Simulation summary

Formula & Space group & Case & experiment & Method & Remark & Work function [eV] \\
\hline
TaN & P-62m & (10-10) surface, 7.5 Å film & TaN (phase not stated): work function = 4.3 eV (film, approximate, gate metal) & DFT (PBEsol) & - & 4.36 \\
graphite (C) & P63/mmc & sheet, 3 layers & C (graphene, P63/mmc): work function = 4.5 eV (monolayer, UPS) & rev-vdW-DF2 & doubtful & 4.45 \\